[HSEsol] Ba3SrTa2O9 in P-3m1, biaxially strained by -0.8% in the (11-20) plane: calculated band gap = 4.92 eV
[HSE06@PBE] ordered Si0.5Sn0.25Ge0.25O2 in Cmm2: calculated band gap = 4.35 eV
[LDA] ordered In0.75Ga0.25Te0.5Se0.5 in C2: calculated band gap = 0.00 eV
[r²SCAN] ordered Rb2S0.5Te0.5 in R-3m: calculated band gap = 2.16 eV
[LDA (VWN)] PtPd3Ni2Si3 in Amm2, [100] axis strained by +3%, remaining dimensions unchanged: calculated band gap = 0.00 eV
[revTPSS] Ti3Fe3Sn2 in P-6m2, in the Mn3Fe3Sn2 lattice: calculated band gap = 0.00 eV
[WC] WMoS2Se2 in P3m1: calculated band gap = 0.57 eV [observed: WMoS2Se2 (alloy, P63/mmc): optical gap = 1.74 eV (nanostructure, UV-Vis absorbance)]
[LAK] TiMoN2 in P-6m2, biaxially strained by +0.8% in the (0001) plane: calculated band gap = 0.00 eV